* TiP-type HfP in P6_3/mmc, hexagonal, (11-20) surface plane, 5.4 Å film: r²SCAN work function φ 4.06 eV
* NbTaN in Cm, monoclinic, Ta_i⁰ defect, 27-atom cell: PBE maximum host-atom displacement 0.622 Å
* CuPt-type Ga2AsSb, Ge_As defect, 1 in 7: PBE ΔE_sub 0.75 eV
* Pt in Fm-3m, neutral Pt vacancy, 27-atom cell: PBE mean density of states in a window of roughly ±0.4 eV centred on EF 1.499 states/eV per atom
* ZnCu3 in P-6m2, hexagonal: optB88-vdW mean density of states in a window of roughly ±0.4 eV centred on EF 0.303 states/eV per atom
* KSb2 in C2/m, monoclinic, (0 1 0) surface plane, 8.4 Å film: HSE06@PBE E_vac − E_VBM 4.14 eV
* willemite-II Si3N4: PET-OMat-S+D3(BJ) (machine-learned potential) cell volume per atom 9.6 Å^3/atom [expt.: Si3N4 (P63/m): volume = 10.42 Å³/atom (diffraction)]
* LaOBiSeS, 2D form: PBE electron affinity χ 4.31 eV